Simulation summary

According to DFT-r2SCAN, berthierite (FeS4Sb2) (space group #62) has an E_coh of 3.41 eV/atom.
According to vdW-DF-cx, hexagonal BIn2O12P3 (space group #176) has an average volume per atom of 12.6 Å3/atom. Experimentally, BIn2O12P3 (P63/m) has a volume of 12.42 Å³/atom (293 K, diffraction).
According to r2SCANh, K2S (space group Fm-3m) (on the r2SCAN+rVV10 structure) has a calculated lowest direct bandgap of 3.58 eV.
At the PBE0 level, dolerophanite (Cu2O5S) shows a calculated VBM–CBM gap of 4.28 eV.
At the DFT-HSE06 level, anatase TiO2 (space group I41/amd) shows a calculated VBM–CBM gap of 3.71 eV. In experiments on it, the band gap is 3.3 eV (anatase, 298 K, stated as direct).
At the PET-OMATPES (a learned potential that was trained on r2SCAN), at its own relaxed structure and not DFT's level, Heusler Ni2SnV shows an E_form of -0.12 eV/atom.
At the DFT (LDA) level, chalcopyrite P2SiZn (space group #122) shows an average volume per atom of 18.3 Å3/atom.
According to r2SCAN+D3, Laves phase Bi2Cs has an a of 9.698 angstrom. Experimentally, it has a = 9.76 Å (C15 Cu2Mg type).
According to PBE+U, inverse spinel Fe3O4 (remark: the highest of several) has a LO(Γ) frequency of 631 1/cm.
According to RPBE, 8H hexagonal perovskite Ba4LiO12Ta3 has an E_form of -2.79 eV/atom.
According to revPBE, Heusler MnRh2Sn has a spin moment at the Rh site of 0.00 μ_B and a spin moment at the Mn site of 3.82 μ_B.
At the DFT-r2SCAN level, inverse spinel CoGa2O4 (space group #74) shows an E_form of -1.82 eV/atom.
According to PBE0, triclinic Br5Nb (space group #2) (based on the r²SCAN-rVV10 crystal structure) has a calculated lowest direct bandgap of 3.22 eV.
According to vdW-DF-cx, T′-Nd2CuO4 (space group I4/mmm) (remark: 4f levels left out) has a calculated VBM–CBM gap of 0.00 eV.
According to PBE+D3, D022 Al3V has an average volume per atom of 14.2 Å3/atom.
According to vdW-DF3-opt2, monoclinic Eu2O6S (space group #15) has a net spin moment of 1.33 μB/atom.